Cu2Ni5Ta (I4/mmm, #139) by r²SCAN => cell volume per atom 11.5 Å³ per atom
Mn4YSi2 (Cmmm, #65) by r²SCAN => cell volume per atom 15.6 Å³ per atom
Rh3Ni5 (I-4m2, #119) by r²SCAN => cell volume per atom 12.0 Å³ per atom
InZnPdSc (F-43m, #216) by r²SCAN => cell volume per atom 17.5 Å³ per atom
C10H12Cl2N2Si (C2/c) by r²SCAN+rVV10 => cell volume per atom 10.6 Å³ per atom
Ge2SiSe4 (P21/c, #14) by r²SCAN+rVV10 => cell volume per atom 25.8 Å³ per atom
C13H8F2O (C2/c, #15) by r²SCAN+rVV10 => cell volume per atom 9.9 Å³ per atom [observed: volume = 10.87 Å³/atom (295 K, diffraction)]
In3Ag2NiMg3 (P-62m, #189) by r²SCAN => cell volume per atom 19.0 Å³ per atom